1. monoclinic Al4In4S3Se5 in Pm: r2SCAN+rVV10 mean atomic volume 26 Å3/atom
2. cubic Al3MnNi4 in Im-3m: GGA-PBEsol (remark: not the ground state) mean atomic volume 12 Å3/atom
3. tetragonal SrZrO3 in I4/mcm: GGA-PBE mean atomic volume 14 Å3/atom [lab value: SrZrO3 (Pnma): volume = 13.79 Å³/atom (diffraction)]
4. cubic Ti2SrBaO6 in Fm-3m: PET-OMAD-S+D3(BJ) (machine-learned potential) mean atomic volume 12 Å3/atom
5. rhombohedral ZnCdSeTe in R3m: r²SCAN mean atomic volume 29 Å3/atom
6. monoclinic AlScN2 in C2/m: GGA-PBE mean atomic volume 10 Å3/atom
7. tetragonal MgNaAs in P4/nmm: GGA-PBEsol mean atomic volume 23 Å3/atom [lab value: volume = 23.26 Å³/atom (diffraction)]
8. Hg3Zn3Se3TeS2 in P31m: r2SCAN+D3(BJ) mean atomic volume 25 Å3/atom
9. orthorhombic MoMgO4 in Cmcm: GGA-PBEsol mean atomic volume 13 Å3/atom [lab value: MoMgO4 (C2/m): volume = 13.23 Å³/atom (293 K, diffraction)]
10. θ-Ga2Cu in P4/mmm: PET-OMat-S (machine-learned potential) mean atomic volume 16 Å3/atom [lab value: volume = 15.59 Å³/atom (diffraction)]
11. monoclinic Zn4CdTe3Se2 in Cm: Stillinger-Weber (force field) mean atomic volume 27 Å3/atom
12. bcc Au: GGA-PBEsol mean atomic volume 17 Å3/atom [lab value: Au (Fm-3m): volume = 16.96 Å³/atom (diffraction)]
13. tetragonal Hg2ZnMgTe4 in I-4: GGA-PBE mean atomic volume 35 Å3/atom
14. monoclinic HfO2 in P2_1/c: GGA-PBE mean atomic volume 12 Å3/atom [lab value: volume = 11.53 Å³/atom (diffraction)]
15. vacancy-ordered double perovskite SnCs2I6: GGA-PBEsol mean atomic volume 43 Å3/atom [lab value: volume = 43.67 Å³/atom (293 K, diffraction)]
16. rhombohedral GaAlLa2Se6 in R3: GGA-PBE mean atomic volume 32 Å3/atom